DFT results

Compound, Space group, System, Theory, Remark, Result, lab value
w-boron nitride, -, +2% strain applied along the [0001] axis, PBEsol, without LO-TO splitting, highest zone-center phonon 1102 cm-1, "unstrained BN (hexagonal, AA' stacking, P63/mmc): highest zone-centre phonon 1367 cm⁻¹ (infrared spectroscopy)"
Zn2MgSe3, P3m1, -, PBE, -, bulk modulus 52 GPa, -
TiHfS4, P-3m1, -, r2SCAN+D3(BJ)-ATM, -, bulk modulus 38 GPa, -
tetrataenite (FeNi), -, "under biaxial strain of -4.5% in the (001) plane, other dimensions fixed", EAM (force field), without LO-TO splitting, highest zone-center phonon 665 cm-1, -